Relaxed structures from a DFT study of Fe on C's site in Si2CN4 (Aea2)

They can include metastable forms and reference structures, such as a clean host or a free molecule. Learned potentials proposed many of the starting structures, and made any amorphous part.

A periodic cell (C11FeN48Si24, charge -3, atomic moments summing to 1 μB), relaxed in r2SCAN with forces of up to 0.40 eV/Å left:
84
Lattice="10.9346 0 0 5.4673 -6.963 -7.2743 5.4673 6.963 -7.2743" pbc="T T T"
C 16.356 0.043 -14.304
Fe 11.582 -0.318 -13.387
C 13.075 0.071 -12.312
N 13.283 -1.213 -12.059
N 13.691 1.13 -11.832
N 18.807 1.211 -11.775
C 19.085 0.031 -11.719
N 19.294 -1.146 -11.571
N 15.692 -2.968 -11.394
Si 7.698 -4.029 -9.803
Si 13.181 -4.178 -9.697
Si 10.442 -2.867 -9.71
Si 15.888 -2.743 -9.69
Si 11.455 2.776 -9.723
Si 16.933 2.926 -9.682
Si 8.764 4.204 -9.725
Si 14.175 4.101 -9.647
N 10.866 -1.232 -9.459
C 10.914 -0.029 -9.511
N 10.935 1.181 -9.48
C 16.369 0.093 -9.436
N 16.577 1.283 -9.444
N 16.165 -1.094 -9.344
N 17.133 -3.713 -8.984
N 7.526 3.268 -8.958
N 10.27 3.81 -8.966
N 11.668 -3.806 -8.926
N 8.937 -3.17 -8.934
N 14.384 -3.201 -8.946
N 12.972 3.06 -8.945
N 15.723 3.87 -8.894
Si 6.076 -4.301 -7.311
Si 14.26 -2.908 -7.259
Si 8.742 -2.813 -7.268
Si 13.032 2.637 -7.264
Si 7.716 2.836 -7.297
Si 10.386 4.169 -7.281
Si 11.47 -4.114 -7.248
N 8.259 1.23 -7.19
N 5.903 -5.937 -7.143
C 13.48 -0.168 -7.06
C 8.309 0.028 -7.132
N 12.998 0.934 -7.139
Si 15.803 4.014 -7.15
N 11.018 -5.721 -6.976
N 8.369 -1.171 -7.028
N 10.765 5.808 -7.04
N 13.934 -1.277 -6.922
N 7.552 -3.758 -6.509
N 12.997 -3.825 -6.505
N 15.756 -3.302 -6.543
N 10.284 -3.091 -6.507
N 6.193 3.007 -6.54
N 11.58 3.208 -6.532
N 14.351 3.315 -6.5
N 8.881 3.833 -6.531
N 4.727 5.347 -6.147
Si 14.498 4.387 -5.071
Si 7.742 -4.248 -4.852
Si 4.991 -2.913 -4.889
Si 8.629 4.306 -4.859
Si 13.125 -4.123 -4.815
Si 10.381 -2.702 -4.822
Si 6.069 2.739 -4.83
Si 11.487 3.003 -4.821
N 5.362 -1.278 -4.651
N 10.682 -1.041 -4.594
C 5.569 -0.093 -4.617
C 10.867 0.161 -4.576
N 5.79 1.088 -4.523
N 11.037 1.354 -4.511
N 13.011 3.368 -4.161
N 6.196 -3.841 -4.105
N 11.637 -3.627 -4.074
N 3.462 -3.194 -4.111
N 8.896 -3.155 -4.065
N 7.591 3.107 -4.099
N 4.821 3.634 -4.055
N 2.633 1.27 -2.366
C 2.786 0.081 -2.313
N 2.967 -1.119 -2.244
N 8.205 -1.258 -2.095
C 8.161 -0.05 -2.127
N 8.08 1.154 -2.111

A periodic cell (C11FeN48Si24, charge -4, atomic moments summing to 3.7 μB), relaxed in r2SCAN with forces of up to 0.19 eV/Å left:
84
Lattice="10.9346 0 0 5.4673 -6.963 -7.2743 5.4673 6.963 -7.2743" pbc="T T T"
C 16.39 0.064 -14.313
N 13.775 -1.164 -11.852
C 13.656 0.038 -11.892
N 13.56 1.238 -11.84
N 18.853 1.19 -11.779
C 19.125 0.011 -11.634
N 19.348 -1.152 -11.419
Si 7.733 -3.987 -9.788
Si 13.182 -4.309 -9.676
Si 10.474 -2.789 -9.73
Si 15.9 -2.799 -9.688
Si 11.446 2.85 -9.745
Si 16.936 2.898 -9.682
Si 8.755 4.239 -9.735
C 10.877 0.053 -9.575
N 10.838 1.261 -9.618
Si 14.133 4.216 -9.647
N 10.903 -1.15 -9.474
C 16.418 0.051 -9.46
N 16.137 -1.121 -9.432
N 16.69 1.229 -9.429
N 17.179 -3.685 -8.981
N 14.398 -3.226 -8.969
N 8.96 -3.095 -8.951
N 12.969 3.039 -8.981
N 7.531 3.294 -8.964
N 10.264 3.865 -8.966
N 11.675 -3.732 -8.938
N 15.683 3.767 -8.917
Si 6.054 -4.305 -7.302
Si 11.487 -4.096 -7.282
Si 14.26 -2.915 -7.292
Si 8.774 -2.756 -7.281
N 12.741 0.824 -7.327
Si 13.032 2.526 -7.321
Si 7.695 2.925 -7.292
Si 10.437 4.201 -7.285
C 13.32 -0.228 -7.176
Si 15.631 3.873 -7.185
N 5.809 -5.879 -7.062
C 8.289 0.095 -7.1
N 8.155 1.294 -7.114
N 10.979 -5.694 -6.994
N 13.867 -1.285 -6.982
N 8.433 -1.101 -7.044
N 10.818 5.826 -6.991
N 15.775 -3.184 -6.561
N 13.008 -3.833 -6.512
N 7.572 -3.704 -6.533
N 10.303 -3.078 -6.515
N 6.207 3.225 -6.531
N 11.612 3.199 -6.548
N 8.914 3.877 -6.528
N 14.404 2.895 -6.446
N 15.095 5.26 -6.387
Si 14.377 4.309 -5.079
Si 7.705 -4.091 -4.874
Si 4.963 -2.816 -4.907
Si 6.056 2.829 -4.855
Si 13.145 -4.155 -4.827
Si 10.405 -2.738 -4.822
Si 11.538 2.937 -4.848
Si 8.738 4.177 -4.83
C 5.502 -0.002 -4.678
N 5.716 1.177 -4.718
N 5.261 -1.183 -4.612
N 10.781 -1.095 -4.59
C 10.964 0.101 -4.583
N 11.167 1.29 -4.543
N 13.031 3.37 -4.166
N 6.188 -3.734 -4.125
N 11.642 -3.694 -4.083
N 3.45 -3.173 -4.117
N 8.916 -3.149 -4.081
N 7.575 3.149 -4.097
N 4.835 3.751 -4.089
N 10.28 3.878 -4.115
N 2.7 1.317 -2.363
C 2.803 0.121 -2.315
N 8.134 -1.21 -2.219
N 2.934 -1.085 -2.247
N 7.846 1.057 -2.178
C 8.487 -0.021 -1.725
Fe 9.879 -0.052 -0.148

A periodic cell (C11FeN48Si24, charge -4, atomic moments summing to 3.6 μB), relaxed in r2SCAN with forces of up to 0.48 eV/Å left:
84
Lattice="10.9346 0 0 5.4673 -6.963 -7.2743 5.4673 6.963 -7.2743" pbc="T T T"
C 16.389 0.025 -14.36
Fe 10.116 -0.17 -13.363
N 19.726 -1.043 -12.123
C 13.68 0.065 -11.873
N 13.985 -1.105 -11.838
N 13.44 1.244 -11.833
N 19.124 1.145 -11.523
C 9.036 0.102 -11.38
C 10.165 0.083 -10.285
N 10.636 1.246 -9.855
Si 10.403 -2.706 -9.796
N 10.605 -1.075 -9.792
Si 11.317 2.721 -9.801
Si 7.688 -4.085 -9.718
Si 13.138 -4.11 -9.711
Si 15.897 -2.861 -9.687
Si 16.939 2.791 -9.713
Si 14.159 4.089 -9.694
Si 8.72 4.167 -9.722
N 16.282 -1.227 -9.48
C 16.448 -0.033 -9.471
N 16.605 1.157 -9.389
N 11.655 -3.662 -8.952
N 12.901 3.1 -9.003
N 7.498 3.216 -8.954
N 15.677 3.703 -8.974
N 10.235 3.832 -8.958
N 17.106 -3.815 -8.941
N 8.924 -3.18 -8.946
N 14.381 -3.201 -8.939
Si 11.505 -4.106 -7.292
Si 8.756 -2.821 -7.287
Si 14.19 -2.836 -7.252
Si 7.695 2.801 -7.296
Si 13.109 2.792 -7.317
Si 15.947 4.095 -7.258
Si 10.388 4.166 -7.297
Si 5.91 -4.186 -7.204
N 11.024 -5.739 -7.145
N 13.53 -1.268 -7.103
C 13.473 -0.063 -7.104
C 8.374 0.025 -7.101
N 8.348 1.23 -7.128
N 8.408 -1.178 -6.998
N 13.396 1.139 -7.035
N 10.798 5.789 -6.991
N 5.664 5.523 -6.84
N 5.235 -5.544 -6.667
N 15.764 -2.862 -6.584
N 6.144 2.86 -6.577
N 14.354 3.7 -6.568
N 13.03 -3.897 -6.506
N 7.52 -3.75 -6.549
N 10.281 -3.161 -6.511
N 11.601 3.192 -6.544
N 8.868 3.839 -6.526
Si 7.624 -4.081 -4.877
Si 4.882 -2.725 -4.873
Si 6.059 2.747 -4.871
Si 11.514 2.872 -4.857
Si 8.752 4.212 -4.853
Si 14.308 4.24 -4.915
Si 13.232 -4.344 -4.785
Si 10.447 -2.84 -4.827
N 10.821 -1.185 -4.566
C 11.022 0.008 -4.604
N 11.228 1.201 -4.591
C 5.55 0.008 -4.476
N 5.064 -1.09 -4.437
N 6.048 1.103 -4.436
N 11.641 -3.859 -4.12
N 6.17 -3.587 -4.123
N 8.903 -3.165 -4.115
N 3.378 -3.115 -4.131
N 7.534 3.266 -4.108
N 12.984 3.356 -4.103
N 4.769 3.554 -4.114
N 10.251 3.766 -4.102
N 2.64 1.229 -2.359
C 2.742 0.03 -2.264
N 8.308 -1.213 -2.17
C 8.172 -0.01 -2.203
N 8.013 1.191 -2.208
N 2.871 -1.164 -2.145

A periodic cell (C11FeN48Si24, charge -4, atomic moments summing to 2.1 μB), relaxed in r2SCAN with forces of up to 0.49 eV/Å left:
84
Lattice="10.9346 0 0 5.4673 -6.963 -7.2743 5.4673 6.963 -7.2743" pbc="T T T"
C 16.387 0.062 -14.307
N 13.757 -1.179 -11.865
C 13.642 0.024 -11.902
N 13.541 1.225 -11.856
N 18.858 1.201 -11.795
C 19.128 0.022 -11.63
N 19.35 -1.14 -11.407
Si 7.728 -3.977 -9.795
Si 13.21 -4.32 -9.651
Si 10.474 -2.795 -9.737
Si 15.89 -2.771 -9.698
Si 11.451 2.84 -9.745
Si 16.949 2.904 -9.691
Si 8.762 4.248 -9.736
C 10.88 0.044 -9.569
N 10.838 1.252 -9.62
Si 14.147 4.222 -9.641
N 10.909 -1.159 -9.461
N 16.127 -1.099 -9.457
C 16.43 0.066 -9.481
N 16.724 1.236 -9.446
N 11.673 -3.753 -8.954
N 17.178 -3.645 -8.992
N 14.389 -3.182 -8.972
N 8.963 -3.104 -8.955
N 12.976 3.038 -8.987
N 7.537 3.306 -8.965
N 10.271 3.865 -8.972
N 15.686 3.745 -8.927
N 5.71 -5.885 -7.259
Si 6.03 -4.295 -7.342
Si 11.486 -4.098 -7.29
Si 14.259 -2.896 -7.29
Si 8.754 -2.774 -7.286
N 12.726 0.822 -7.334
Si 13.04 2.521 -7.324
Si 7.69 2.919 -7.295
Si 10.436 4.197 -7.289
C 13.316 -0.221 -7.167
Si 15.63 3.864 -7.201
C 8.258 0.078 -7.105
N 8.128 1.277 -7.122
N 10.983 -5.697 -6.987
N 13.877 -1.268 -6.954
N 8.39 -1.122 -7.043
N 10.801 5.825 -6.991
N 15.776 -3.187 -6.565
N 11.623 3.21 -6.554
N 13.001 -3.812 -6.518
N 7.553 -3.743 -6.544
N 10.286 -3.086 -6.524
N 6.208 3.238 -6.523
N 8.915 3.859 -6.528
N 14.424 2.864 -6.447
N 15.016 5.239 -6.43
Si 14.359 4.312 -5.081
Si 7.699 -4.097 -4.874
Si 4.96 -2.815 -4.911
Si 11.535 2.938 -4.856
Si 13.143 -4.146 -4.837
Si 10.399 -2.732 -4.832
Si 6.064 2.828 -4.849
Si 8.736 4.161 -4.83
C 5.518 -0.005 -4.652
N 5.733 1.175 -4.673
N 5.287 -1.188 -4.596
N 10.762 -1.087 -4.604
C 10.95 0.107 -4.589
N 11.156 1.296 -4.548
N 13.027 3.375 -4.174
N 6.178 -3.745 -4.131
N 11.64 -3.68 -4.09
N 3.45 -3.167 -4.12
N 8.903 -3.14 -4.089
N 7.586 3.126 -4.084
N 4.836 3.759 -4.104
N 10.282 3.884 -4.121
N 2.685 1.325 -2.367
N 2.944 -1.075 -2.252
C 2.797 0.129 -2.319
N 8.224 -1.201 -2.104
N 8.015 1.102 -1.998
C 8.585 -0.027 -1.562
Fe 9.853 -0.1 -0.129

A periodic cell (C11FeN48Si24, charge -2, atomic moments summing to 2 μB), relaxed in r2SCAN with forces of up to 0.37 eV/Å left:
84
Lattice="10.9346 0 0 5.4673 -6.963 -7.2743 5.4673 6.963 -7.2743" pbc="T T T"
C 16.338 0.035 -14.295
Fe 11.676 -0.401 -13.427
N 13.252 -1.194 -12.297
C 13.117 0.103 -12.231
N 13.707 1.143 -11.757
N 18.812 1.214 -11.791
C 19.083 0.035 -11.745
N 19.287 -1.144 -11.606
N 15.674 -2.945 -11.401
Si 7.685 -4.044 -9.801
Si 13.178 -4.158 -9.69
Si 10.434 -2.88 -9.701
Si 15.889 -2.736 -9.689
Si 11.455 2.768 -9.712
Si 16.925 2.928 -9.685
Si 8.759 4.2 -9.724
Si 14.175 4.126 -9.643
N 10.869 -1.245 -9.475
C 10.915 -0.039 -9.502
N 10.948 1.169 -9.459
C 16.37 0.095 -9.433
N 16.553 1.288 -9.448
N 16.185 -1.096 -9.342
N 17.119 -3.731 -8.969
N 7.523 3.252 -8.965
N 10.269 3.806 -8.974
N 11.661 -3.816 -8.918
N 8.92 -3.177 -8.931
N 14.379 -3.17 -8.943
N 12.977 3.072 -8.947
N 15.722 3.88 -8.89
Si 6.082 -4.304 -7.301
Si 8.742 -2.822 -7.261
Si 13.033 2.662 -7.264
Si 7.696 2.805 -7.309
Si 10.383 4.161 -7.292
Si 11.465 -4.124 -7.239
Si 14.261 -2.898 -7.25
N 8.214 1.2 -7.177
N 6.029 -5.964 -7.127
C 8.262 -0.002 -7.115
N 13.086 0.969 -7.094
Si 15.807 4.034 -7.146
N 11.005 -5.73 -6.964
N 8.317 -1.202 -7.006
C 13.547 -0.143 -7.024
N 10.733 5.8 -7.028
N 13.988 -1.261 -6.9
N 7.562 -3.795 -6.501
N 12.992 -3.807 -6.506
N 15.751 -3.351 -6.535
N 10.281 -3.094 -6.503
N 6.178 3.005 -6.542
N 11.573 3.205 -6.53
N 14.322 3.415 -6.516
N 8.881 3.786 -6.546
N 4.772 5.379 -6.146
Si 14.458 4.355 -5.032
Si 4.986 -2.918 -4.887
Si 8.633 4.267 -4.9
Si 7.737 -4.228 -4.826
Si 13.119 -4.117 -4.817
Si 10.381 -2.691 -4.822
Si 6.05 2.737 -4.833
Si 11.476 3.002 -4.819
N 5.38 -1.284 -4.698
N 10.672 -1.03 -4.601
C 5.588 -0.099 -4.645
C 10.853 0.171 -4.575
N 5.815 1.081 -4.538
N 11.016 1.366 -4.5
N 13.003 3.364 -4.156
N 6.187 -3.851 -4.1
N 11.634 -3.621 -4.075
N 3.459 -3.193 -4.111
N 8.892 -3.146 -4.062
N 7.56 3.161 -4.088
N 4.803 3.625 -4.049
N 2.629 1.263 -2.376
C 2.782 0.073 -2.316
N 2.957 -1.125 -2.23
N 8.202 -1.236 -2.088
C 8.164 -0.029 -2.138
N 8.1 1.177 -2.138

A periodic cell (C11FeN48Si24, charge -4, atomic moments summing to 3.7 μB), relaxed in r2SCAN with forces of up to 0.56 eV/Å left:
84
Lattice="10.9346 0 0 5.4673 -6.963 -7.2743 5.4673 6.963 -7.2743" pbc="T T T"
C 16.389 0.029 -14.315
Fe 11.313 -0.215 -13.334
C 13.041 -0.01 -12.157
N 13.648 -1.168 -11.889
N 13.644 1.136 -11.793
N 18.837 1.188 -11.767
C 19.103 0.007 -11.645
N 19.31 -1.164 -11.447
Si 7.722 -3.995 -9.789
Si 13.198 -4.18 -9.692
Si 10.475 -2.826 -9.704
Si 15.91 -2.756 -9.71
Si 11.449 2.8 -9.742
Si 16.943 2.91 -9.671
Si 14.17 4.092 -9.675
Si 8.768 4.228 -9.724
C 10.909 0.006 -9.516
N 10.883 1.216 -9.506
N 10.898 -1.196 -9.416
N 16.111 -1.088 -9.396
C 16.361 0.089 -9.441
N 16.618 1.271 -9.394
N 17.188 -3.625 -8.978
N 12.968 3.064 -8.954
N 7.538 3.281 -8.958
N 10.277 3.837 -8.968
N 11.692 -3.776 -8.917
N 14.415 -3.221 -8.944
N 8.969 -3.141 -8.93
N 15.707 3.842 -8.906
N 5.688 -5.871 -7.341
Si 6.052 -4.315 -7.337
Si 14.28 -2.917 -7.26
Si 8.752 -2.806 -7.258
Si 13.038 2.586 -7.287
Si 7.714 2.878 -7.287
Si 10.415 4.164 -7.277
Si 11.49 -4.126 -7.248
N 12.892 0.881 -7.248
Si 15.726 3.968 -7.152
C 13.412 -0.2 -7.125
C 8.288 0.046 -7.108
N 8.179 1.246 -7.144
N 11.016 -5.732 -7.014
N 8.405 -1.152 -7.023
N 10.841 5.79 -7.034
N 13.895 -1.29 -6.948
N 13.016 -3.837 -6.502
N 7.554 -3.749 -6.525
N 15.786 -3.212 -6.548
N 10.302 -3.107 -6.51
N 6.209 3.107 -6.525
N 14.377 3.122 -6.471
N 11.6 3.18 -6.535
N 8.914 3.83 -6.532
N 15.401 5.317 -6.226
Si 14.442 4.334 -5.061
Si 7.715 -4.272 -4.868
Si 4.984 -2.866 -4.895
Si 13.143 -4.152 -4.812
Si 10.385 -2.748 -4.822
Si 6.084 2.795 -4.83
Si 11.53 2.95 -4.824
Si 8.694 4.293 -4.84
N 5.324 -1.225 -4.626
N 10.692 -1.089 -4.585
C 5.539 -0.04 -4.638
C 10.926 0.102 -4.585
N 5.763 1.141 -4.587
N 11.15 1.286 -4.54
N 13.049 3.345 -4.165
N 6.189 -3.776 -4.108
N 11.646 -3.666 -4.071
N 3.456 -3.18 -4.11
N 8.895 -3.178 -4.084
N 7.616 3.09 -4.093
N 4.85 3.694 -4.052
N 10.266 3.889 -4.115
N 2.679 1.303 -2.361
C 2.803 0.11 -2.31
N 8.202 -1.264 -2.15
N 2.962 -1.094 -2.248
C 8.135 -0.059 -2.14
N 8.009 1.14 -2.096

A periodic cell (C11FeN48Si24, charge -1, atomic moments summing to 4.4 μB), relaxed in r2SCAN with forces of up to 0.32 eV/Å left:
84
Lattice="10.9346 0 0 5.4673 -6.963 -7.2743 5.4673 6.963 -7.2743" pbc="T T T"
C 16.428 0.007 -14.311
Fe 20.893 0.247 -13.48
N 19.228 1.131 -12.092
C 13.69 0.022 -11.875
N 13.899 -1.165 -11.836
N 13.472 1.207 -11.841
C 19.107 -0.043 -11.697
N 19.149 -1.211 -11.427
Si 7.737 -4.062 -9.755
Si 13.184 -4.151 -9.702
Si 10.455 -2.807 -9.708
Si 15.93 -2.807 -9.698
Si 11.453 2.832 -9.749
Si 16.948 2.859 -9.658
Si 14.194 4.118 -9.679
Si 8.756 4.198 -9.718
C 10.92 0.019 -9.552
N 10.92 1.225 -9.643
N 10.903 -1.183 -9.432
N 16.193 -1.147 -9.443
C 16.391 0.04 -9.422
N 16.582 1.233 -9.345
N 17.173 -3.724 -8.959
N 14.413 -3.203 -8.952
N 12.979 3.093 -8.977
N 7.542 3.231 -8.955
N 10.27 3.824 -8.964
N 11.673 -3.783 -8.944
N 8.949 -3.123 -8.938
N 15.726 3.852 -8.907
Si 6.063 -4.215 -7.291
Si 11.499 -4.14 -7.273
Si 14.269 -2.872 -7.272
Si 8.79 -2.774 -7.266
N 12.905 0.882 -7.346
Si 13.034 2.573 -7.321
Si 7.695 2.879 -7.277
Si 10.437 4.15 -7.281
Si 15.698 3.986 -7.162
N 5.716 -5.819 -7.071
C 13.416 -0.19 -7.148
N 8.093 1.247 -7.051
N 11.064 -5.754 -6.995
N 8.443 -1.139 -6.967
C 8.266 0.054 -7.038
N 10.863 5.769 -7.011
N 13.889 -1.272 -6.911
N 13.032 -3.838 -6.534
N 7.579 -3.743 -6.532
N 15.785 -3.169 -6.54
N 10.315 -3.138 -6.514
N 11.603 3.144 -6.535
N 14.366 3.119 -6.478
N 6.202 3.236 -6.519
N 8.914 3.842 -6.528
N 15.235 5.36 -6.258
Si 14.331 4.231 -5.033
Si 13.192 -4.182 -4.857
Si 7.703 -4.118 -4.869
Si 4.964 -2.788 -4.88
Si 10.461 -2.817 -4.828
Si 6.048 2.848 -4.846
Si 11.54 2.842 -4.837
Si 8.785 4.171 -4.843
N 5.259 -1.158 -4.576
C 5.501 0.022 -4.635
C 11.008 0 -4.569
N 5.75 1.198 -4.635
N 11.151 1.196 -4.561
N 10.865 -1.204 -4.518
N 11.669 -3.845 -4.091
N 6.199 -3.713 -4.122
N 3.456 -3.198 -4.108
N 8.944 -3.194 -4.084
N 7.572 3.193 -4.098
N 13.047 3.245 -4.147
N 4.818 3.758 -4.076
N 10.297 3.803 -4.102
N 8.236 -1.235 -2.195
N 2.922 -1.138 -2.209
C 8.159 -0.031 -2.211
C 2.8 0.067 -2.245
N 8.059 1.171 -2.168
N 2.695 1.265 -2.237

A periodic cell (C11FeN48Si24, charge -2, atomic moments summing to 1.9 μB), relaxed in r2SCAN with forces of up to 0.29 eV/Å left:
84
Lattice="10.9346 0 0 5.4673 -6.963 -7.2743 5.4673 6.963 -7.2743" pbc="T T T"
C 16.368 0.018 -14.348
Fe 10.199 -0.034 -13.309
C 19.509 0.171 -12.311
N 19.795 -1.088 -12.093
C 13.685 0.039 -11.867
N 13.897 -1.148 -11.815
N 18.674 1.024 -11.823
N 13.515 1.231 -11.828
Si 7.679 -4.116 -9.718
Si 13.164 -4.141 -9.706
Si 10.424 -2.845 -9.733
Si 15.901 -2.841 -9.688
Si 11.444 2.835 -9.727
Si 16.911 2.803 -9.713
Si 8.697 4.121 -9.735
Si 14.202 4.135 -9.696
C 10.929 -0.005 -9.551
N 10.806 -1.206 -9.507
C 16.433 -0.021 -9.476
N 11.059 1.195 -9.522
N 16.315 -1.222 -9.45
N 16.536 1.177 -9.422
N 11.649 -3.779 -8.954
N 8.915 -3.176 -8.95
N 14.373 -3.17 -8.951
N 7.492 3.171 -8.958
N 12.953 3.176 -8.964
N 15.69 3.731 -8.955
N 10.215 3.784 -8.958
N 17.104 -3.821 -8.932
Si 11.481 -4.138 -7.28
Si 8.757 -2.801 -7.28
Si 14.19 -2.821 -7.269
Si 7.678 2.805 -7.287
Si 13.11 2.801 -7.29
Si 15.901 4.114 -7.252
Si 10.379 4.159 -7.286
Si 5.958 -4.146 -7.214
N 10.997 -5.744 -7.064
C 8.324 0.029 -7.087
C 13.513 -0.047 -7.087
N 13.372 1.147 -7.084
N 8.293 1.234 -7.091
N 8.377 -1.174 -7.023
N 13.616 -1.246 -7.037
N 10.783 5.781 -7.042
N 5.486 5.605 -6.893
N 5.433 -5.559 -6.597
N 15.743 -2.961 -6.556
N 6.141 2.954 -6.558
N 13.005 -3.851 -6.537
N 7.533 -3.735 -6.543
N 10.282 -3.139 -6.531
N 11.597 3.192 -6.535
N 14.359 3.658 -6.534
N 8.859 3.836 -6.534
Si 13.109 -4.287 -4.856
Si 7.65 -4.118 -4.878
Si 4.889 -2.807 -4.853
Si 6.04 2.753 -4.862
Si 8.734 4.185 -4.853
Si 14.281 4.202 -4.904
Si 10.404 -2.796 -4.843
Si 11.496 2.872 -4.847
N 10.739 -1.148 -4.595
C 10.983 0.034 -4.606
N 11.231 1.216 -4.567
C 5.467 -0.032 -4.494
N 5.833 1.115 -4.479
N 5.104 -1.179 -4.43
N 11.612 -3.771 -4.108
N 6.161 -3.707 -4.103
N 3.406 -3.289 -4.114
N 8.878 -3.154 -4.113
N 7.532 3.208 -4.104
N 12.983 3.326 -4.098
N 4.793 3.657 -4.097
N 10.24 3.78 -4.098
N 2.855 -1.2 -2.255
C 2.734 0.001 -2.291
N 2.638 1.206 -2.306
N 8.321 -1.202 -2.172
C 8.216 -0.002 -2.198
N 8.084 1.197 -2.193

A periodic cell (C23FeN96Si48, charge -2, atomic moments summing to 1.9 μB), relaxed in r2SCAN:
168
Lattice="0 -13.9259 0 0 0 -14.5487 10.9346 -6.963 -7.2743" pbc="T T T"
N 10.558 -19.444 -21.432
N 10.276 -16.847 -21.099
Fe 10.178 -6.94 -20.627
C 8.549 -6.914 -19.495
Si 7.688 -18.203 -19.408
Si 10.364 -16.701 -19.396
Si 8.77 -9.739 -19.426
N 8.463 -8.149 -19.097
N 7.883 -5.888 -19.075
N 10.623 -15.096 -18.923
N 8.874 -17.159 -18.66
N 7.526 -10.737 -18.666
N 10.247 -10.255 -18.642
Si 8.714 -16.775 -17.001
Si 7.684 -11.113 -17.005
Si 4.941 -9.792 -16.978
Si 10.408 -9.808 -17.005
Si 6 -4.171 -16.994
C 8.183 -13.95 -16.762
N 8.321 -15.149 -16.716
N 8.04 -12.752 -16.74
N 5.297 -8.168 -16.698
N 10.795 -8.177 -16.744
C 5.453 -6.972 -16.73
N 5.578 -5.775 -16.673
N 7.505 -17.731 -16.223
N 10.228 -17.125 -16.228
N 6.168 -10.761 -16.236
N 3.428 -10.163 -16.234
N 8.906 -10.172 -16.22
N 4.79 -3.183 -16.236
Si 7.663 -18.081 -14.554
Si 4.935 -16.761 -14.561
Si 10.392 -16.754 -14.563
Si 6.008 -11.12 -14.561
Si 3.248 -9.818 -14.558
Si 8.742 -9.796 -14.557
Si 2.214 -4.183 -14.553
Si 0.427 -11.099 -14.523
N 5.338 -15.139 -14.297
N 10.769 -15.124 -14.308
C 5.494 -13.945 -14.324
N 5.662 -12.751 -14.292
N 2.909 -8.187 -14.282
N 8.377 -8.165 -14.293
C 2.812 -6.985 -14.34
C 8.214 -6.971 -14.32
N 2.738 -5.783 -14.339
N 8.055 -5.777 -14.275
N 0.103 -1.356 -13.932
N 6.151 -17.728 -13.799
N 8.88 -17.105 -13.805
N 2.02 -10.772 -13.828
N 7.517 -10.749 -13.797
N 4.774 -10.176 -13.81
N 10.253 -10.153 -13.796
N 0.679 -3.979 -13.833
N 3.42 -3.175 -13.809
Si 2.162 -11.11 -12.156
Si 8.729 -16.745 -12.128
Si 7.673 -11.095 -12.117
Si 4.918 -9.799 -12.139
Si 10.409 -9.788 -12.118
Si 0.561 -4.188 -12.139
Si 5.998 -4.152 -12.121
Si 3.272 -2.794 -12.139
N 8.355 -15.115 -11.878
C 2.751 -13.908 -11.884
C 8.199 -13.92 -11.898
N 8.041 -12.726 -11.862
N 5.302 -8.17 -11.891
N 10.773 -8.155 -11.88
C 5.467 -6.976 -11.905
C 10.927 -6.961 -11.901
N 5.633 -5.782 -11.861
N 3.01 -15.083 -11.845
N 2.538 -12.723 -11.832
N 0.369 -5.826 -11.755
C 0.024 -6.978 -11.747
N 7.514 -17.709 -11.378
N 10.244 -17.094 -11.382
N 0.679 -10.694 -11.384
N 6.151 -10.743 -11.381
N 3.405 -10.154 -11.391
N 8.897 -10.141 -11.363
N 2.058 -3.741 -11.375
N 4.785 -3.18 -11.38
Si 7.679 -18.063 -9.694
Si 4.945 -16.741 -9.707
Si 10.405 -16.739 -9.695
Si 0.515 -11.109 -9.728
Si 5.998 -11.094 -9.702
Si 3.25 -9.782 -9.719
Si 8.753 -9.773 -9.672
Si 2.214 -4.127 -9.71
N 10.764 -15.104 -9.474
C 5.463 -13.916 -9.48
C 10.923 -13.909 -9.489
N 0.17 -12.747 -9.485
N 5.611 -12.72 -9.454
N 8.332 -8.154 -9.451
N 2.885 -8.149 -9.464
C 2.746 -6.951 -9.487
C 8.197 -6.957 -9.471
N 8.028 -5.766 -9.469
C 0.006 -0.018 -9.516
N 5.312 -15.112 -9.449
N 2.61 -5.754 -9.449
N 6.161 -17.696 -8.954
N 8.886 -17.084 -8.957
N 2.029 -10.743 -8.96
N 7.511 -10.746 -8.96
N 4.766 -10.133 -8.96
N 3.432 -3.169 -8.95
N 10.265 -10.116 -8.937
N 0.705 -3.781 -8.945
Si 8.718 -16.725 -7.269
Si 2.193 -11.102 -7.285
Si 7.675 -11.101 -7.276
Si 4.927 -9.772 -7.28
Si 0.546 -4.143 -7.277
Si 6.019 -4.138 -7.275
Si 3.28 -2.819 -7.273
Si 10.461 -9.751 -7.214
N 8.149 -15.145 -7.067
C 8.069 -13.944 -7.08
C 0.003 -6.967 -7.058
C 5.433 -6.948 -7.059
N 5.562 -5.752 -7.058
N 2.886 -15.12 -7.012
C 2.726 -13.926 -7.05
N 2.562 -12.732 -7.028
N 7.951 -12.748 -7.042
N 5.27 -8.143 -7.02
N 0.172 -5.774 -7.022
N 7.534 -17.747 -6.534
N 0.68 -10.747 -6.53
N 6.145 -10.733 -6.542
N 8.905 -10.202 -6.535
N 3.409 -10.141 -6.529
N 2.06 -3.789 -6.523
N 4.796 -3.159 -6.531
Si 6.021 -11.09 -4.863
Si 4.965 -16.746 -4.849
Si 0.525 -11.103 -4.85
Si 3.264 -9.793 -4.846
Si 2.213 -4.141 -4.842
N 5.302 -15.109 -4.584
C 5.467 -13.915 -4.622
N 0.144 -12.729 -4.601
N 5.624 -12.719 -4.602
N 2.876 -8.167 -4.586
C 2.726 -6.971 -4.617
N 2.568 -5.776 -4.592
N 6.165 -17.723 -4.11
N 2.041 -10.759 -4.103
N 4.781 -10.147 -4.107
N 0.699 -3.779 -4.097
N 3.437 -3.178 -4.109
Si 2.182 -11.115 -2.413
Si 0.532 -4.121 -2.408
Si 3.272 -2.825 -2.428
N 2.894 -15.128 -2.179
C 2.715 -13.937 -2.189
N 2.559 -12.742 -2.164
N 0.146 -5.753 -2.184
N 0.687 -10.724 -1.672
N 2.065 -3.803 -1.682
